* BiInF₈ in C2: HSE06+D3 calculated energy band gap 3.6 eV
* Cs₃TaO₃(O₂) in Cm: DFT-r2SCAN calculated energy band gap 4.1 eV
* CsCu₂PS₄ in Pmn2₁: DFT-r2SCAN calculated energy band gap 1.7 eV
* SrCaSn in Pnma: DFT-HSE06 calculated energy band gap 0.6 eV
* CoSbSe in Pmn21: DFT-HSE06 calculated energy band gap 0.2 eV
* vanadium(V) oxide (V₂O₅) in Pnma: DFT-HSE06 calculated energy band gap 3.2 eV [experiment: V2O5 (layered bulk V2O5, Pmmn): optical gap = 2.35 eV (optical measurement from earlier literature)]
* zirconium dioxide (ZrO₂) in P2₁/m: DFT-HSE06 calculated energy band gap 5.9 eV [experiment: ZrO2 (phase not stated): band gap = 5.8 eV (gate oxide)]
* Cs₃V₁₃O₂₈F₁₂ in I-43m: DFT-r2SCAN calculated energy band gap 2.6 eV